Calculated properties

Crystal; Space group; Case; Functional; Remark; Result; experiment
NpOI; P4/nmm, no. 129; nanosheet, thickness of 3 layers; rVV10+SOC; doubtful; density of states N(E) averaged over approximately E_F ± 0.2 eV 1.253 states/eV per atom; -
GaCuHfSc (110) surface; F4̄3m, no. 216; film 4.6 angstroms in thickness; vdW-DF; -; "density of states N(E) averaged over approximately E_F ± 0.2 eV 1.552 states/eV per atom; largest single-site spin moment (m_max) 0.000 Bohr magnetons"; -
Pd₄YSb₂; P4₂/mnm, no. 136; -; r2SCAN-L; -; density of states N(E) averaged over approximately E_F ± 0.4 eV 0.509 states/eV per atom; -
ScSb₃Se₄Te₂; Pm, no. 6; -; PET-OMat-S+D3(BJ) (machine-learned potential); -; bulk modulus K 34 GPa; -
Pb₂BaF₅I (100) surface; P4/nmm, no. 129; film 12.0 angstroms in thickness; PET-OMat-S+D3(BJ) (machine-learned potential); -; E_surf 0.6 J m-2; -
MoW₃V₃ (100) surface; P1̄, no. 2; film 9.2 angstroms in thickness; LDA; doubtful: it includes the strain energy of another functional's geometry; E_surf 3.8 J m-2; -
Ag₂V₃SbS₆; P6̄2m, no. 189; neutral Sb_Ag, 36-site supercell, all Δμ = 0 relative to the elemental phases; PET-OMat-S (machine-learned potential); -; formation energy E_f 0.0 eV; -
gadolinium trihydride (GdH₃); P3̄c1, no. 165; neutral v_Gd, Gd-rich limit, 24-atom supercell; HSE06; doubtful: it includes the strain energy of another functional's geometry; formation energy E_f 7.5 eV; -
V₅P₃; P6₃/mcm, no. 193; Sb_P, substitution level 1/12; r2SCAN; -; substitutional energy 3.4 eV; -
SnGeSi₁₄; I4̄m2, no. 119; neutral v_Si (next to 4 Si), simulation box of 32 atoms; PBEsol; -; "average outward breathing displacement of the defect's nearest neighbours -0.210 Å; greatest distance moved by any host atom 0.467 Å"; -
Al₄CoY₂Ge₂; -; film, in (001) orientation,, ≈10-Å-thick layer, indices in the ordered crystal's lattice basis; r2SCAN; -; calculated energy gap 0.0 eV; -
GaNi₂S₃; Cc, no. 9; neutral v_S (site 3 of 3), 36-site supercell, all Δμ = 0 relative to the elemental phases; WC; doubtful: it includes the strain energy of another functional's geometry; formation energy E_f 3.1 eV; -
Ga₃Al₅In₄P₆As₆; P1, no. 1; -; r2SCAN; -; mean bond length at the Al site for 4-fold coordination 2.426 Å; -
Sn₂Ru; I4/mcm, no. 140; -; SevenNet-l3i5 (machine-learned potential); -; formation energy from the elements -0.2 eV/atom; -
ZnAu₃; Pm3̄m, no. 221; -; PET-OMat-S (machine-learned potential); -; V/N 17 Å3/atom; ZnAu3 (Cmce): volume 16.26 Å³/atom (diffraction)
SnAg; I4/m, no. 87; -; HSE12s; -; calculated energy gap 0.0 eV; -
Mg₂CaS₃; P3̄m1, no. 164; neutral v_Ca, simulation box of 24 atoms; PBEsol+U; doubtful: the moment doesn't fit the electron count, so bands are partly filled on this k-mesh; "net spin magnetisation per cell 1.49 Bohr magnetons; largest single-site spin moment (m_max) 0.112 Bohr magnetons"; -
Cd₂Ba₂Sb₃; C2/m, no. 12; -; HSE06; -; "calculated largest gap near E_F 0.514 eV; calculated ε(lowest unoccupied) − ε(highest occupied) 0.514 eV"; -
In₆TeO₁₂; R3̄, no. 148; -; r2SCAN; -; "calculated largest gap near E_F 1.878 eV; calculated ε(lowest unoccupied) − ε(highest occupied) 1.878 eV"; -
Pt₂ZrMg₃ (110) surface; Pmc2₁, no. 26; film 3.7 angstroms in thickness; r2SCAN+SOC; -; density of states N(E) averaged over approximately E_F ± 0.2 eV 0.506 states/eV per atom; -
AuLaSTe; R3̄m, no. 166; -; vdW-DF; -; density of states N(E) averaged over approximately E_F ± 0.2 eV 0.028 states/eV per atom; -
ZrTaSi; P4/nmm; (100) surface, 7.6 Å film; HSE06; -; vacuum work function 4.1 eV; -
Nb₂Ta₂SrO₆; P4/mmm, no. 123; neutral v_O (2-fold site), simulation box of 33 atoms; r2SCAN; -; "average outward breathing displacement of the defect's nearest neighbours -0.067 Å; greatest distance moved by any host atom 0.084 Å"; -
CoLaSb₂; P4/nmm, no. 129; -; HSE06; -; "density of states N(E) averaged over approximately E_F ± 0.2 eV 0.275 states/eV per atom; spin polarization ratio near the Fermi energy 3.28 %; largest single-site spin moment (m_max) 1.904 Bohr magnetons"; -
GaPu₃ (311) surface; Pm3̄m, no. 221; film 6.7 angstroms in thickness; PBEsol; not the ground state; E_surf 1.5 J m-2; -
AlZr₃C; Cmcm, no. 63; -; HSE06; doubtful: it includes the strain energy of another functional's geometry; formation energy from the elements -0.7 eV/atom; -
TeO3; R-3c; Ta substituting for Te, 25% Ta; r2SCAN; -; "net spin magnetisation per cell 1 Bohr magnetons; largest single-site spin moment (m_max) 0.142 Bohr magnetons"; -
Bi₄Sb₂S₂Te₇; P1, no. 1; nanosheet, 1 ML; TASK; doubtful; valence band maximum below the vacuum level 5.6 eV; -
ZrPS; C2/m, no. 12; neutral Nᵢ, simulation box of 30 atoms; HSE06; -; density of states N(E) averaged over approximately E_F ± 0.4 eV 0.099 states/eV per atom; -
tin monosulfide (SnS); I4/m, no. 87; -; MS0; doubtful: it includes the strain energy of another functional's geometry; formation energy from the elements -0.3 eV/atom; SnS (Pnma): formation enthalpy -100 kJ/mol (298 K)
Au₃Ba₆Sb₂As; Immm, no. 71; -; PBE0-1/3; -; V/N 34 Å3/atom; -
Ni₅PdFe₂Mn₂; Pmmm, no. 47; -; PBEsol; -; "density of states N(E) averaged over approximately E_F ± 0.4 eV 1.149 states/eV per atom; spin polarization ratio near the Fermi energy 7.14 %; shear modulus (VRH average) 76.45 GPa; E_VRH 197.4 GPa; highest Gamma-point phonon wavenumber of the calculated cell 295.0 cm-1; largest single-site spin moment (m_max) 2.993 Bohr magnetons"; -